Computed values

MoAlB MAB phase
functional: GGA-PBEsol
DOS within ~0.4 eV of EF: 0.224 states/eV per atom

GeBi2S2Te2, freestanding sheet
functional: GGA-PBEsol
remark: doubtful
electron affinity χ: 5.19 eV

3R-niobium diselenide, freestanding sheet, 2 monolayers
functional: LDA
remark: doubtful: the result may have an error that comes from the set-up or the analysis
vacuum work function: 5.87 eV
expt.: NbSe2 (P63/mmc): work function 5.9 eV

AlGaMgO4 (R3m)
functional: GGA-PBEsol
atomic volume: 10.3 Å3/atom